Simulation summary

crystal	space group	system	experiment	theory	remark	average volume per atom [Å³/atom]
SnO2	P4_2/nmc	-	SnO2 (P42/mnm): volume = 11.92 Å³/atom (diffraction)	PBEsol	-	11.4
beta-MoGe2	I4/mmm	-	MoGe2 (Pnma): volume = 15.65 Å³/atom (diffraction)	r2SCAN	-	15.0
Pt2Si	I4/mmm	-	volume = 15.49 Å³/atom (diffraction)	AM05	-	15.2
CrMoB	P4/mbm	1 + 1 superlattice	-	MACE-MPA-0 (machine-learned potential)	-	10.8
VSiO2	R-3m	-	-	PET-OMat-S (machine-learned potential)	doubtful: it relaxed to a cell whose proportions differ from the given one's by over 8%	11.4
Sr2AgPdAu8	P-6m2	periodic 1/1 multilayer	-	PBEsol	-	20.3
L12 PtNi3	-	-	-	PBEsol	-	11.7
NbRu2Al	P4/mmm	-	NbRu2Al (Fm-3m): volume = 14.43 Å³/atom (diffraction)	PBEsol	-	14.3
Sc4Hf2TlIn	P4/mmm	periodic 1/1 multilayer	-	r2SCAN	-	22.9
WPtPd	Imm2	-	-	r2SCAN	-	15.1
AuCuAgS2	Pmmn	2 + 2 superlattice	-	PBEsol	-	17.6
ZrNbCN	Pmma	-	-	PBEsol	-	11.4
Nb2S	P4/nmm	-	-	rVV10	-	18.0
In2SeSH2	Pm	periodic 2/2 multilayer	-	r2SCAN+D3(BJ)	-	23.3
ordered GeAs0.5P0.5	Aem2	periodic 2/2 multilayer	-	SOGGA	-	18.3
CuHg2BSe4	I-4	-	-	PBEsol+D3(BJ)	-	21.4
TiNiPt2AlGa	Pmm2	periodic 1/1 multilayer	-	PBEsol	-	14.0
HfCu	P4/nmm	-	-	rSCAN	-	16.6
MgNbFeCo	P4/nmm	periodic 1/1 multilayer	-	r2SCAN	-	13.4
TiSeS	P-4m2	periodic 2/2 multilayer	-	PBEsol	-	19.8
3R-NbS2	-	-	-	HSE06+D3(BJ)	-	18.1
Ag2SnAsP	P2/m	periodic 1/1 multilayer	-	r2SCAN	-	20.6
Zr4TaWAu2	P4/mmm	periodic 1/1 multilayer	-	PBEsol	-	19.1
ordered CuAl0.5Ga0.5Te2	I-4	periodic 1/1 multilayer	-	HSE06	-	27.6